r²SCAN+rVV10 run on Cs₃I₄In (space group R3m) finished: average volume per atom = 45.3 Å^3/atom
r²SCAN run on GdRhSi₃ (space group I4mm) finished: average volume per atom = 17.0 Å^3/atom
rev-vdW-DF2 run on FrO₃Sb (space group R-3) finished: average volume per atom = 22.1 Å^3/atom
PBE run on Al₂CuNi (space group Fm-3m) finished: average volume per atom = 12.6 Å^3/atom
r²SCAN run on CuO₂Rh (space group P6₃/mmc) finished: average volume per atom = 11.7 Å^3/atom; vs experiment: CuO2Rh (R-3m): volume 11.71 Å³/atom (diffraction)
r²SCAN run on RhTh (space group Cmcm) finished: average volume per atom = 23.2 Å^3/atom
r²SCAN run on Al₂Si₂Th (space group P4/mmm) finished: average volume per atom = 18.5 Å^3/atom
r²SCAN run on Pr4Zn2P2O5 (space group R-3m) finished: average volume per atom = 17.3 Å^3/atom
r²SCAN run on Al₇Cu₁₆Sm₆ (space group Cm) finished: average volume per atom = 16.4 Å^3/atom
vdW-DF-cx run on AcIPb (space group P-3m1) finished: average volume per atom = 40.7 Å^3/atom
r²SCAN run on CrSi₄V (space group P6₄22) finished: average volume per atom = 12.1 Å^3/atom
r²SCAN+rVV10 run on ZrTe3 (space group P21/m) finished: average volume per atom = 29.5 Å^3/atom; vs experiment: volume 28.95 Å³/atom (293 K, diffraction)
r²SCAN run on GeO₅S (space group C2/c) finished: average volume per atom = 11.1 Å^3/atom
r²SCAN run on In₂N₅Ti₄ (space group P-3m1) finished: average volume per atom = 12.4 Å^3/atom
r²SCAN run on Ru2Os10B15 (space group Cmcm) finished: average volume per atom = 9.8 Å^3/atom
PBE run on CsGe₄LaRu₄ (space group P4/mmm) finished: average volume per atom = 22.7 Å^3/atom